Simulation summary

Task: estimate the rigid-ion Morse (force field) result for tetragonal rutile tin dioxide.
Answer: cell volume per atom 12.0 Å³ per atom
Experiment gives it a volume of 11.92 Å³/atom (diffraction).

Task: estimate the r2SCAN result for hexagonal close-packed aluminum ((0001)-plane biaxial strain: -1%).
Answer: cell volume per atom 15.7 Å³ per atom
Experiment gives unstrained Al (Fm-3m) a volume of 16.60 Å³/atom (diffraction).